First-principles data

| Crystal | Symmetry | System | expt. | Method | Remark | Result |
|---|---|---|---|---|---|---|
| delafossite silver gallium oxide | R-3m, rhombohedral | - | band gap = 2.5 eV (3-layer polytype, powder, diffuse reflectance) | LDA | - | calculated largest spacing between adjacent energy levels near the Fermi level 0.662 eV; calculated highest occupied to lowest unoccupied eigenvalue gap 0.662 eV |
| BaNiRuGe2 | I-4m2, tetragonal | manganese-for-ruthenium substitution, 1 of 5 replaced | - | HSE06 | - | substitution energy 2.98 eV |
| MnCr2TeO8 | Cmmm, orthorhombic | - | - | PBEsol | not the ground state | bulk modulus B0 201 GPa |
| RbNaPtF6 | P312, trigonal | - | - | PBEsol | - | calculated largest spacing between adjacent energy levels near the Fermi level 2.794 eV; calculated highest occupied to lowest unoccupied eigenvalue gap 2.794 eV |
| SrLaSi4 | I-4m2 | - | - | optB88-vdW | - | DOS within ~0.4 eV of EF 0.328 states/eV per atom |
| SrTaNO2 | I4cm, tetragonal | - | - | MS-B86bl | - | atomic volume 13.6 Å3/atom |
| rhombohedral perovskite lanthanum gallate | - | vanadium-for-gallium substitution, 1 of 8 replaced | - | r2SCAN | - | total magnetic moment per cell 2 μ_B; max. atomic spin moment ms 1.592 μ_B |
| Zr3Ta2AlC2 | P3m1 | (11-20) surface, 7.9 Å film | - | HISS | - | calculated band gap 0.00 eV |
| LaCu6In6 | C2/m | Ni substituting for Cu (site 1 of 2), 1 in 12 | - | PBEsol | - | DOS within ~0.4 eV of EF 0.299 states/eV per atom |
| scandium oxychloride | Pmmn, orthorhombic | 2D sheet, 1 monolayer | - | HSE06+D3 | - | calculated band gap 6.07 eV |
| Hf6CoPd2 | Amm2 | - | - | PBEsol | without LO-TO splitting | highest Γ-point phonon frequency 233 cm⁻¹ |
| bismuth oxyselenide | C2/c, monoclinic | (001) face, film 8.6 angstroms in thickness | - | GW (G0W0 from PBEsol) | - | calculated band gap 3.04 eV |
| LaPd4In2 | I4/mmm | (101) surface, 13.1 Å film | - | optB86b-vdW | doubtful: it includes the strain energy of another functional's geometry | surface formation energy 1.24 J m-2 |
| Zn6S5Te | C2, monoclinic | - | - | r2SCAN+D3(BJ)-ATM | - | heat of formation -0.92 eV per atom |
| La2InGe | Amm2, orthorhombic | - | - | SOGGA | - | DOS within ~0.2 eV of EF 1.030 states/eV per atom; average Fermi velocity 2.253 10⁵ m/s |
| Ti2WC2 | R3m | Hf substituting for Ti (3-fold site), 1 in 14 | - | r2SCAN | - | DOS within ~0.4 eV of EF 0.276 states/eV per atom |
| Mg3Y3Pd2Au | - | thin film exposing the (10-10) face, with a thickness of about 13 Å, orientation given in the ordered crystal's own axes | - | LDA | - | DOS within ~0.2 eV of EF 0.886 states/eV per atom |
| ordered Hg0.25Zn0.75Se0.25Te0.75 | P3m1, trigonal | iodine-for-tellurium substitution (next to 1 Hg and 3 Zn), 1 of 12 replaced | - | LDA | doubtful: it includes the strain energy of another functional's geometry | substitution energy 0.61 eV |
| HfNbTi2C4 | Cm, monoclinic | (010) face, film 7.8 angstroms in thickness | - | SevenNet-0 (machine-learned potential) | - | surface formation energy 3.13 J m-2 |
| SrPbZn2O2S2 | P3m1, trigonal | - | - | r2SCAN+rVV10 | doubtful | hole effective mass (harmonic mean over directions) 1.423 mₑ |
| CaCu6O8 | Fm-3m, cubic | neutral missing copper atom, 30-atom supercell, referenced to the pure elements | - | LDA | doubtful: it includes the strain energy of another functional's geometry | E_f 3.11 eV |
| Ba2Au4Ga3Sb | P-4m2, tetragonal | germanium-for-antimony substitution, 1 of 4 replaced | - | PBEsol | - | substitution energy 0.10 eV |
| ordered Hg0.8Mg0.1Cd0.1Se0.8Te0.2 | C2, monoclinic | - | - | PET-MAD-S 1.6+D3(BJ) (machine-learned potential) | - | heat of formation -0.38 eV per atom |
| spinel MgV2O4 | - | - | ordered moment = 0.47 μB (for V, the component along c, at a low temperature, by neutron diffraction, on a single crystal) | HSE06 | not the ground state | max. atomic spin moment ms 1.867 μ_B |
| Y3In3TiS8 | R-3m, rhombohedral | neutral hydrogen interstitial, 30-atom supercell, referenced to the pure elements | - | vdW-DF3-opt1 | - | E_f 0.97 eV |
| ordered Hg0.5Zn0.5S | Pm, monoclinic | neutral missing sulfur atom (site 2 of 6), 24 atoms per supercell | - | HSE06 | - | calculated largest spacing between adjacent energy levels near the Fermi level 1.316 eV; calculated highest occupied to lowest unoccupied eigenvalue gap 1.316 eV |
| LaLuO3 | P3m1 | - | LaLuO3 (perovskite, Pnma): optical gap = 5.6 eV | HSE06@PBE | - | calculated band gap 5.97 eV |
| Zn3Se2Te | P6_3mc, hexagonal | sulfur-for-tellurium substitution, with 16.7% sulfur | - | RS-DDH | doubtful: differences from other cells or methods may come from unequal k-meshes, smearings or other settings | calculated largest spacing between adjacent energy levels near the Fermi level 1.362 eV; calculated highest occupied to lowest unoccupied eigenvalue gap 1.362 eV |
| Na2TiNi2S4 | C2/m, monoclinic | (010) face, film 7.0 angstroms in thickness | - | PBEsol | - | average nearest-neighbour interatomic distance 2.316 angstrom; height difference between the highest and lowest nuclei in the film 5.904 angstrom; shortest nearest-neighbor distance 2.100 angstrom |
| bismuth niobate | I4_1/a, tetragonal | (101) face, film 9.6 angstroms in thickness | - | PBEsol | - | surface formation energy 0.50 J m-2 |
| ZrTi2Pd3GeSi2 | Cm, monoclinic | - | - | HSE06 | - | 50th-percentile optical transition energy 3.070 eV |
| La2Ag3GaAl4 | P-4m2 | neutral La vacancy, 30-atom cell | - | HSE06 | - | DOS within ~0.4 eV of EF 0.394 states/eV per atom |